Computed values

SevenNet-l3i5 (machine-learned potential) run on Mg₃ZnSi₂O₈ in Pmc2₁ finished: volume = 10.8 A^3/atom
SevenNet-0 (machine-learned potential) run on cerium lead scandium oxide CePbSc₂O₆ in R32 finished: softest optical mode frequency at q = 0 (negative if unstable) = -126.5 1/cm
LDA run on Ga₄TeSe₃ in P3m1, +2.25% strain applied along the [112̄0] axis finished: volume = 25.4 A^3/atom
HSE06@PBE run on In₃GaTeSe₃ in P3m1, -1% strain applied along the [0001] axis finished: calculated lowest direct band-gap energy E_dir = 0.860 eV
PBE+D3(BJ) run on Bi₃AsSe₃Te₃ in R3m finished: volume = 29.1 A^3/atom
PET-OMat-S (machine-learned potential) run on indium gallium aluminum arsenide InGaAlAs₃ in P3m1 finished: G_VRH = 32.17 GPa, VRH Young's modulus = 81.18 GPa, elastic stiffness constant C11 = 104.4 GPa, elastic stiffness constant C12 = 34.56 GPa, elastic stiffness constant C13 = 29.69 GPa, elastic stiffness constant C33 = 114.5 GPa
optB88-vdW run on GeSi₃ in P6̄m2, (112̄0) biaxial strain, ε = +1.5% (remark: without LO-TO splitting) finished: ω_max(Γ) = 473 1/cm [experiment: Si0.75Ge0.25 (diamond-type random alloy, Fd-3m): highest zone-centre phonon = 502 cm⁻¹ (film, 300 K, Raman scattering)]
vdW-DF-C09 run on Ru₄Rh₂CoNiAl₈ in Cmmm finished: enthalpy of formation = -0.74 eV per atom
PBEsol run on cobalt sulfide CoS₂ in Pa3̄, non-spin-polarized finished: volume = 13.0 A^3/atom [experiment: CoS2 (Pa-3): volume = 14.16 Å³/atom (295 K, diffraction)]
PBE run on Co₂NI in P3m1 finished: density of electronic states g(E) within roughly 0.2 eV on either side of the Fermi level = 1.070 states/eV per atom, mean Fermi speed = 2.094 10⁵ m/s, highest spin moment of any atom = 0.001 Bohr magnetons
SevenNet-0 (machine-learned potential) run on CaZnO2 in R3m, R3m order with 38% unlike pairs finished: volume = 12.0 A^3/atom
PBEsol run on lonsdaleite Si, +1.2% strain applied along the [11̄00] axis finished: softest optical mode frequency at q = 0 (negative if unstable) = 93.40 1/cm
MACE-MPA-0 (machine-learned potential) run on YSbSe₃ in Immm (remark: doubtful: it relaxed to a cell whose proportions differ from the given one's by over 8%) finished: volume = 29.4 A^3/atom
PBE run on yttrium gallium nitride YGa₄N₅ in Immm finished: electron effective mass m* = 0.38 m_e
CHGNet 0.3.0 (machine-learned potential) run on barium manganese vanadium oxide Ba₂MnVO₆ in Pmm2, (001) biaxial strain, ε = -3% finished: E_strained − E_unstrained = 11.23 meV/atom, average of the two in-plane principal stresses (tension taken as positive) = -4.091 GPa
PBEsol run on Na₄Sb₃Br₃ in Cm finished: enthalpy of formation = -0.79 eV per atom
LDA run on hafnium titanium tungsten nitride HfTiWN₃ in P3m1 finished: density ρ = 12.49 g/cm3, mean nearest-neighbour distance = 2.142 Å, unit-cell parameter a = 3.042 Å, unit-cell parameter c = 7.500 Å, average nearest-neighbor distance at the 6-coordinate W site = 2.156 Å
PET-MAD-S 1.6 (machine-learned potential) run on zirconium niobium nitride Zr₂NbN₃ in P3̄m1, (0001) biaxial strain, ε = +2% finished: volume = 12.0 A^3/atom
LDA run on Sb2Se2Te in R-3m, +1% biaxial strain in the (0001) plane finished: volume = 27.6 A^3/atom [experiment: unstrained Sb2Se2Te (R3m): volume = 28.79 Å³/atom (diffraction)]
PBE run on Ni₄SiGeO₈ in F4̄3m, (001) biaxial strain, ε = -3% finished: volume = 9.6 A^3/atom
PBEsol run on lead zirconium titanium oxide Pb₂ZrTiO₆ in I4/m finished: density ρ = 8.309 g/cm3, mean nearest-neighbour distance = 2.111 Å, unit-cell parameter a = 5.655 Å, unit-cell parameter c = 8.119 Å, average nearest-neighbor distance at the 12-coordinate Pb site = 2.849 Å
r2SCAN run on VTaC2 in P4/mmm finished: θD from the mean sound velocity = 711.0 K
CHGNet 0.3.0 (machine-learned potential) run on Fe-Pt-Ni compound FePt₂Ni₉ in P4/mmm, (110) biaxial strain, ε = +2% finished: volume = 12.0 A^3/atom
PBE run on CdSnO2 in I4mm finished: enthalpy of formation = -1.18 eV per atom